First-principles data

| crystal | symmetry | experimental value | functional | remark | cell volume per atom [Å³/atom] |
|---|---|---|---|---|---|
| Mg2Cd3Hg3Se2Te6 | P1 | - | PET-MAD-S 1.6+D3(BJ) (machine-learned potential) | - | 32.8 |
| GaNbO5Sr | No. 15 | - | r²SCAN | - | 13.7 |
| Ge4NiPtZr2 | No. 6 | - | MACE-MPA-0 (machine-learned potential) | doubtful: it relaxed to a cell whose proportions differ from the given one's by over 8% | 18.0 |
| cadmium(II) fluoride | No. 136 | CdF2 (Fm-3m): volume = 13.03 Å³/atom (diffraction) | HSE | - | 15.5 |
| As5LaPY5 | No. 8 | - | r²SCAN | - | 25.2 |
| Mo3Nb3Pt2 | No. 155 | - | r²SCAN | - | 16.4 |
| MoRu6 | No. 12 | - | PET-MAD-S 1.6 (machine-learned potential) | - | 13.9 |
| Mn3Cr2Fe3Co3Si5 | R3m | - | MACE-MPA-0 (machine-learned potential) | - | 10.9 |
| RhSc3 | No. 62 | - | PET-OMAD-S (machine-learned potential) | - | 20.7 |
| Br6CuPd | No. 12 | - | r²SCAN+D3(BJ) | - | 27.6 |
| Ir4Nb3V | No. 139 | - | PET-OMAD-S (machine-learned potential) | - | 15.1 |
| ZrSi2C3 | Cm | - | r²SCAN | - | 12.1 |
| GaLaPd2 | No. 166 | - | r²SCAN | - | 20.7 |
| Fe4Hf5Pd | No. 123 | - | PET-OMat-S (machine-learned potential) | - | 16.0 |
| BrH3S | No. 160 | - | PBEsol+D3 | doubtful: it relaxed to a cell whose proportions differ from the given one's by over 8% | 13.6 |
| germanium(IV) sulfide | No. 43 | volume = 24.82 Å³/atom (diffraction) | PET-OMAD-S (machine-learned potential) | - | 27.5 |
| Cu3In2 | No. 164 | - | GGA-PBEsol | - | 16.3 |
| NdRhSi3 | No. 107 | - | SevenNet-l3i5 (machine-learned potential) | - | 17.8 |
| Ni4Ru | No. 87 | - | r²SCAN+rVV10 | - | 10.9 |
| Pt2Ta3V3 | No. 155 | - | MACE-MPA-0 (machine-learned potential) | - | 15.9 |
| ordered Sb2Se1.5Te1.5 | No. 71 | - | SevenNet-l3i5 (machine-learned potential) | - | 29.5 |
| Ge3SSe5 | No. 157 | - | r²SCAN+rVV10 | - | 22.5 |
| ordered Sn0.25Ge0.75Se0.75S0.25 | No. 38 | - | r²SCAN | - | 23.5 |
| CrISe | No. 59 | - | r²SCAN+rVV10 | - | 27.4 |